Ge1 Ta1 in F-43m | PET-OMAD-S (machine-learned potential) | C11 114.2 GPa | C12 93.52 GPa | C44 0.20 GPa
nevskite (bismuth monoselenide), +0.5% (0001) biaxial strain | PBE+D3(BJ) | E_strain 0.297 meV/atom | half-trace of the in-plane stress tensor (compression negative) 0.381 GPa
Ga1 Nb1 O6 Sr2 in P4/mmm, same cell size and shape as Sr2ScNbO6 | GGA-PBEsol | avg. NN distance rNN 2.131 angstrom | average nearest-neighbor distance at the 6-coordinate Ga site 2.040 angstrom
C2 La6 Sn1 Zn1 in P4/mmm | SevenNet-l3i5 (machine-learned potential) | lowest Γ-point phonon frequency excluding acoustic modes (imaginary reported as negative) -104.3 cm^-1
Zn2SSe in P3m1 | GGA-PBE | GH 29.29 GPa | VRH-averaged elastic modulus E 76.01 GPa | C11 104.2 GPa | C12 46.39 GPa | C13 34.82 GPa
C1 Cd1 Se1 Zr1 in P3m1 | PET-OMAD-S+D3(BJ) (machine-learned potential) | incompressibility 54 GPa
AgCu3O2 in R-3m | SevenNet-l3i5 (machine-learned potential) (remark: doubtful: it relaxed to a cell whose proportions differ from the given one's by over 8%) | lowest Γ-point phonon frequency excluding acoustic modes (imaginary reported as negative) 35.76 cm^-1
Pt3 Ru7 in Amm2 | PET-MAD-S 1.6 (machine-learned potential) | GH 127.3 GPa | VRH-averaged elastic modulus E 332.2 GPa
Hf2 O8 Si1 Sn1 in I-4m2 | r²SCAN (remark: doubtful: two programs disagree under PBEsol) | static εr 39.6
In2Se (diindium selenide) in I4/mmm, same cell size and shape as Ag2Se | PBE+D3(BJ) | lowest Γ-point phonon frequency excluding acoustic modes (imaginary reported as negative) 144.1 cm^-1
Ag6AsPS6 in R3, -1.2% uniaxial strain along [0001] | r²SCAN | direction-averaged hole mass mh (harmonic mean) 0.567 m_e
As1 I1 Mg1 Zn1 in P3m1 | PBE+D3(BJ) | ΔHf -0.52 eV per atom
ZnS (zinc monosulfide) in P6_3/mmc, input structure in space group P63/mmc | PET-MAD-S 1.6+D3(BJ) (machine-learned potential) | V/N 22.0 Å³/atom [experiment: ZnS (P63mc): volume = 19.81 Å³/atom (diffraction)]
As1 Cd1 in Pbca, +1.6% (001) biaxial strain | GGA-PBEsol | maximum first-shell bond length around cadmium 3.060 angstrom | out-of-plane strain normal to (001) -1.466 %
Mo1 S1 Se1 in P-3m1 | PBE+D3(BJ) | E − E(P-6m2 ordering) -2.290 meV/atom
Ba2 Cl1 F3 in R3m | SevenNet-0 (machine-learned potential) | GH 14.77 GPa | VRH-averaged elastic modulus E 38.73 GPa | C11 68.49 GPa | C12 29.16 GPa | C13 19.62 GPa | C33 44.73 GPa
MgO (magnesium monoxide) in P4_2/mnm, uniaxial strain ∥ [001]: -1% | PBE0@PBE | calculated lowest direct band-gap energy E_dir 5.844 eV [experiment: unstrained MgO (cubic, Fm-3m): band gap = 7.5 eV]
F7 Fe2 K1 Rb2 in I4/mmm | PBE+U | maximum site-projected spin moment 3.770 Bohr magnetons
Se4 Sn1 Zr1 in P-3m1, +2% (0001) biaxial strain | GW (G0W0@PBE) | calculated energy band gap 0.90 eV
Pb2ZrTiO6 (lead zirconate titanate 50/50) in P4mm | GGA-PBEsol | direction-averaged hole mass mh (harmonic mean) 0.522 m_e
BaAl2ZrO6 in P21/m, at 1.5 GPa | HSE06@PBE | calculated lowest direct band-gap energy E_dir 4.429 eV
Al8 Mo1 Ta2 Ti1 in Imm2 | PET-OMAD-S (machine-learned potential) | incompressibility 128 GPa
Au1 Bi1 Cu1 In1 in P3m1 | GGA-PBEsol | c-axis resistivity scaling figure of merit (ρ0λ) 14.09 10⁻¹⁶ Ω m²
Al2 Ba1 S6 Zr1 in I-42m | HSE06@PBE | calculated lowest direct band-gap energy E_dir 1.419 eV
CsLiTa2O6 in Fm-3m | GGA-PBEsol | ρ_calc 7.652 g/cm^3 | avg. NN distance rNN 2.175 angstrom | a-axis length 8.035 angstrom | average nearest-neighbor distance at the 12-coordinate Cs site 2.841 angstrom
spinel magnesium indium selenide | PBE+D3(BJ) (remark: doubtful) | static εr 13.7
Er3 Pd2 V9 in Immm | GGA-PBE | ΔHf 0.19 eV per atom
As2 Ga1 In2 Sb1 in Imm2 | GGA-PBEsol | ΔHf -0.18 eV per atom
N6 Nb4 Ru1 V1 in P3m1 | PET-OMat-S (machine-learned potential) | ΔHf -0.69 eV per atom
zinc-blende mercury(II) selenide, -1.2% (111) biaxial strain | r²SCAN (remark: without LO-TO splitting) | highest Γ-point phonon frequency 120 cm^-1 [experiment: unstrained HgSe (F-43m): highest zone-centre phonon = 133 cm⁻¹ (90 K, Raman scattering)]
S4 Ta1 W1, two-dimensional (2D) nanosheet, uniaxially strained in-plane by +2.25%, normal to a shortest lattice vector, remaining dimensions unchanged | GGA-PBEsol | density of states within about 0.2 eV of the Fermi energy 0.396 states/eV per atom | E_strain 5.896 meV/atom | uniaxial stress as force per unit width (positive for tension) 2.905 N/m
Sc2 Se2 Te1, two-dimensional (2D) nanosheet, in-plane εxx = εyy = +1.2% | MACE-MPA-0+D3(BJ) (machine-learned potential) (remark: without LO-TO splitting) | highest Γ-point phonon frequency 276 cm^-1